Calculations on a (100) slab of Cs3NiF7 (No. 127) (outermost layer Cs, subsurface F, from the bulk band edges) with HSE06 yield an EA of 4.3 eV.
Calculations on a (0001) slab of thallium bismuth telluride (TlBiTe2) (No. 166) (outermost layer half a layer of Tl, subsurface Te, from the bulk band edges) with r²SCAN+rVV10 yield an EA of 3.4 eV.
Calculations on a (100) slab of ZrAuIn (No. 216) (outermost layer half a layer of Au, subsurface ZrIn, from the bulk band edges) with r2SCAN yield an EA of 4.0 eV.
With r²SCAN+U, we obtain for a (10-11) slab of barium nickel tantalate (Ba3NiTa2O9) (No. 164) (outermost layer half a layer of NiO2, subsurface BaO, from the bulk band edges) an EA of 1.7 eV.
Calculations on a (100) slab of germanium monosulfide (GeS) (No. 129) (outermost layer GeS, subsurface GeS, from the bulk band edges) with HSE06 yield an EA of 3.9 eV. In the lab, GeS (Pnma) shows an electron affinity of 4.11 eV (photoemission ionisation energy minus band gap).
With HSE06, we obtain for the (010) surface of Ca2PtO4 (Pbam) (ending in O over Pt, from the bulk band edges) an EA of 4.0 eV.
Calculations on the (010) surface of MgSnAsP (Cc) (ending in Mg over SnAsP, from the bulk band edges) with r²SCAN+rVV10 yield an EA of 4.1 eV.
With HSE06, we obtain for a (100) slab of LaCuZr2N4 (No. 63) (outermost layer LaCuZr2N4, subsurface LaCuZr2N4, from the bulk band edges) an EA of 2.8 eV.